Computed values

When Hf3Co4Si4 (Immm) is calculated with r2SCAN, the largest site-resolved magnetic moment is 0.56 Bohr magnetons, the spontaneous magnetization is 0.15 T, the magnitude of the spin polarization at the Fermi level is 1 % and the E(lowest non-FM order) − E(FM) is 6 meV per magnetic atom.
When TaCu7AcBa16Te7O48 (No. 83) is calculated with r2SCAN+U, the largest site-resolved magnetic moment is 0.73 Bohr magnetons, the spontaneous magnetization is 0.00 T and the E(lowest non-FM order) − E(FM) is -13 meV per magnetic atom.
We ran r2SCAN on Sr2CoMnSi2O10 (P21) and found that its largest site-resolved magnetic moment is 2.45 Bohr magnetons, its spontaneous magnetization is 0.00 T and its E(lowest non-FM order) − E(FM) is -2 meV per magnetic atom.
When GaPt5Mn2 (No. 55) is calculated with r2SCAN, the largest site-resolved magnetic moment is 4.09 Bohr magnetons, the spontaneous magnetization is 0.00 T, the magnitude of the spin polarization at the Fermi level is 0.00 % and the E(lowest non-FM order) − E(FM) is -5 meV per magnetic atom.
We ran r2SCAN on VNbZr2Si2 (No. 115) (remark: the magnetic order is undecided) and found that its largest site-resolved magnetic moment is 0.31 Bohr magnetons, its spontaneous magnetization is 0.00 T, its magnitude of the spin polarization at the Fermi level is 0.00 % and its E(lowest non-FM order) − E(FM) is -1 meV per magnetic atom.
When RuNiY2 (No. 225) is calculated with r2SCAN (remark: the magnetic order is undecided), the largest site-resolved magnetic moment is 0.51 Bohr magnetons, the spontaneous magnetization is 0.06 T, the magnitude of the spin polarization at the Fermi level is 5 % and the E(lowest non-FM order) − E(FM) is 3 meV per magnetic atom.
We ran r2SCAN+U on W11Y8O46 (No. 3) (remark: the magnetic order is undecided) and found that its largest site-resolved magnetic moment is 0.84 Bohr magnetons, its spontaneous magnetization is 0.03 T and its E(lowest non-FM order) − E(FM) is 0.0 meV per magnetic atom.
When Ni8Ge8Te7SeO48 (No. 149) is calculated with r2SCAN+U, the largest site-resolved magnetic moment is 1.76 Bohr magnetons, the spontaneous magnetization is 0.00 T and the E(lowest non-FM order) − E(FM) is -6 meV per magnetic atom.
When VW2C3 (P63/mmc) is calculated with r2SCAN, the largest site-resolved magnetic moment is 0.63 Bohr magnetons, the spontaneous magnetization is 0.00 T, the magnitude of the spin polarization at the Fermi level is 0.00 % and the E(lowest non-FM order) − E(FM) is -6 meV per magnetic atom.
We ran r2SCAN+rVV10 on Al7Ga6MoSb6As7S (No. 146) and found that its largest site-resolved magnetic moment is 2.44 Bohr magnetons, its spontaneous magnetization is 0.00 T and its E(lowest non-FM order) − E(FM) is -6 meV per magnetic atom.
When PtTa2S6 (No. 164) is calculated with r2SCAN (remark: the magnetic order is undecided), the largest site-resolved magnetic moment is 0.34 Bohr magnetons, the spontaneous magnetization is 0.09 T, the magnitude of the spin polarization at the Fermi level is 68 % and the E(lowest non-FM order) − E(FM) is 0.0 meV per magnetic atom.
We ran r2SCAN+rVV10 on Sc30FeGdTe16S32 (No. 25) (remark: the magnetic order is undecided) and found that its largest site-resolved magnetic moment is 6.97 Bohr magnetons, its spontaneous magnetization is 0.07 T and its E(lowest non-FM order) − E(FM) is 0.0 meV per magnetic atom.
We ran r2SCAN on V12Ag11O36 (No. 5) (remark: the magnetic order is undecided) and found that its largest site-resolved magnetic moment is 0.10 Bohr magnetons, its magnitude of the spin polarization at the Fermi level is 73 % and its E(lowest non-FM order) − E(FM) is 2 meV per magnetic atom.
When NbFeCo3Te4 (No. 8) is calculated with r2SCAN, the largest site-resolved magnetic moment is 2.84 Bohr magnetons, the spontaneous magnetization is 0.00 T, the magnitude of the spin polarization at the Fermi level is 0.00 % and the E(lowest non-FM order) − E(FM) is -56 meV per magnetic atom.
When vanadium monoxide (VO) (No. 63) is calculated with r2SCAN+U, the largest site-resolved magnetic moment is 2.18 Bohr magnetons, the spontaneous magnetization is 0.00 T and the E(lowest non-FM order) − E(FM) is -391 meV per magnetic atom.
We ran r2SCAN+U+rVV10 on triclinic copper metavanadate and found that its largest site-resolved magnetic moment is 0.71 Bohr magnetons, its spontaneous magnetization is 0.00 T and its E(lowest non-FM order) − E(FM) is -6 meV per magnetic atom. Measurements on it find an ordered moment of 0.7 μB (triclinic, for Cu, 0 K, powder neutron diffraction with NMR extrapolation).